Simulation summary

MACE-MPA-0 (machine-learned potential) run on BaNb2O6 (Pmma) finished: volume = 14.7 Å³/atom; vs experimental value: BaNb2O6 (P21/c): volume = 13.86 Å³/atom (diffraction)
MACE-MPA-0 (machine-learned potential) run on DyMoO4 (I41/amd, no. 141) finished: lowest optical phonon at the zone centre (negative if imaginary) = 52.63 cm⁻¹
PBEsol0 run on ordered In0.2Ga0.8P0.6Sb0.4 (Imm2, no. 44), +1.6% [001] uniaxial strain finished: calculated smallest direct gap = 1.270 eV
HSE12 run on Hg3SSe2 (P3m1, no. 156), keeping the Cd3SSe2 lattice finished: calculated band gap = 0.24 eV